Computed values

InHfN2 [R-3m] by r²SCAN => net spin moment 0.0 μB/atom
BaMgTe$_2$O$_6$ [Cmcm] by r²SCAN => net spin moment 0.0 μB/atom
KAg5Si3O9 [P212121] by r²SCAN => E$_f$ -1.7 eV/atom
MgGaAlSiN$_4$ [I$\bar{4}$] by r2SCAN+rVV10 => bulk modulus B 200 GPa
SrPd$_3$O$_4$ [Pm$\bar{3}$n] by r²SCAN => E$_f$ -1.3 eV/atom
Zr3V3O [Fd-3m] by r²SCAN => net spin moment 0.1 μB/atom
cubic spinel AgIn$_5$S$_8$ [F$\bar{4}$3m] by HSE06 with spin-orbit coupling where it matters, over all directions => electron band mass 0.14 m_0 [observed: AgIn5S8 (alloy, Fd-3m): electron mass = 0.2 m_e (fit to temperature-dependent Hall data)]
Pd3GeO8 [R-3m], (11-23) surface by r²SCAN (remark: may be polar) => surface energy 1.5 J m⁻²
LaSn$_3$P$_3$ [C2/m] by HSE => crystal density 5.18 g cm⁻³, energy relative to competing phases 65 meV/atom
ordered CdGeAs$_{1.5}$P$_{0.5}$ [C2] by r2SCAN+rVV10 => E$_f$ -0.1 eV/atom
ZrIBr [Cm], temperature: 300 by Boltzmann equation in r2SCAN+rVV10 => r2SCAN BTE lattice thermal conductivity at 300 K, averaged over x, y and z 8.33 W/m·K, lowest directional κ$_L$ at 300 K (r2SCAN, phonon BTE) 1.03 W/m·K, highest-to-lowest directional ratio of lattice thermal conductivity κ$_l$ at 300 K obtained by solving the BTE with r2SCAN force constants 12.94, average relative linewidth ⟨Γ/ω⟩ at 300 K from the r2SCAN phonon Boltzmann equation 0.73 %, wave-like tunneling fraction of the lattice thermal conductivity at 300 K from the Boltzmann transport equation with r2SCAN 0.36 %
KAu$_4$Ga$_6$ [I4/mmm] by r²SCAN => ω$_p$,min over all directions 3.67 eV, largest plasma energy ħω_p along any direction 6.00 eV, Fermi velocity (RMS average) 7.58 10⁵ m/s, ρλ product 13.9 10⁻¹⁶ Ω m², ρ$_{0λ}$ along the optimal transport axis 11.2 10⁻¹⁶ Ω m², resistivity scaling figure of merit ρ$_0$ × λ (worst axis) 26.8 10⁻¹⁶ Ω m²